DFT-r2SCAN run on Bi2 O2 S1 (P-3m1), (0001) in-plane biaxial strain of +1% finished: lowest zone-centre optic mode frequency (negative when imaginary) = 64.57 cm-1
DFT-PBEsol run on wurtzite InBi finished: lowest zone-centre optic mode frequency (negative when imaginary) = 18.21 cm-1
DFT-PBEsol run on beta-Al2TiO5 (Cmcm), -1.2% uniaxial strain along [010] (remark: without LO-TO splitting) finished: highest optical phonon frequency at Γ = 884 cm-1
r2SCAN+rVV10 run on Cl1 I1 Pb1 (P3m1) finished: lowest zone-centre optic mode frequency (negative when imaginary) = 60.84 cm-1
DFT-PBEsol run on Ga1 Se2 Y3 (Immm) finished: heat of formation = -1.50 eV per atom
DFT-PBEsol run on Cl2 Pb1 Si1 Sr2 (C2/c) (remark: doubtful: it relaxed to a cell whose proportions differ from the given one's by over 8%) finished: mean atomic volume = 30.3 Å^3/atom
DFT-HSE06 run on Ba1 Pt1 Sr1 (I4mm), at the lattice parameters of BaSrCu (remark: doubtful) finished: Fermi velocity averaged over the Fermi surface = 3.238 10⁵ m/s
DFT-PBEsol run on Ga4 Hg1 P4 Se1 (R3m) finished: lowest zone-centre optic mode frequency (negative when imaginary) = 22.87 cm-1
PET-MAD-S 1.6 (machine-learned potential) run on Ba3MoO6 (C2/m), +2% biaxial strain in the (010) plane, other dimensions held finished: strain energy = 9.319 meV atom⁻¹, half-trace of the in-plane stress tensor (compression negative) = 4.162 GPa
DFT-r2SCAN run on Co3 Cu1 Ni2 (P4/mmm), at the lattice parameters of PtNi2Co3 finished: N(E) within ~0.2 eV of E_F = 0.679 states/eV per atom, DOS spin polarization near E_F = -59.69 %, highest spin moment of any atom = 2.029 μB
SCAN run on rock-salt MgSe, (110) in-plane biaxial strain of +4.5% finished: mean atomic volume = 21.7 Å^3/atom
SCAN+rVV10 run on Al1 Ga1 In2 P4 (Pm) finished: calculated E_g^dir = 1.316 eV
DFT-PBEsol run on BNbO4 (F-43m), -1% biaxial strain in the (001) plane finished: mean atomic volume = 18.2 Å^3/atom; vs observed: unstrained BNbO4 (I41/amd): volume = 8.81 Å³/atom (diffraction)
DFT-HSE06 run on Ge1 I3 Tl1 (R-3) finished: heat of formation = -0.55 eV per atom
DFT-HSE06 run on Au2 Sc1 Zn1 (P4/mmm) finished: N(E) within ~0.2 eV of E_F = 0.372 states/eV per atom, Fermi velocity averaged over the Fermi surface = 7.860 10⁵ m/s
PET-OMat-S (machine-learned potential) run on CaCu2Zn2 (I4/mmm) finished: lowest zone-centre optic mode frequency (negative when imaginary) = 88.69 cm-1